Simulation summary

Experimentally, Nb (Im-3m) at ambient pressure has a volume of 18.56 Å³/atom (diffraction). Within GGA-PBE, bcc niobium metal (at 12 GPa) is found to have an average volume per atom of 17.3 Å^3/atom. Within GGA-PBEsol, ordered Mg0.5Cd0.5Se (space group R3m, no. 160) (in the unit cell of MgZnSe2) (remark: without LO-TO splitting) is found to have a highest-frequency Γ mode without LO–TO splitting of 328 cm⁻¹.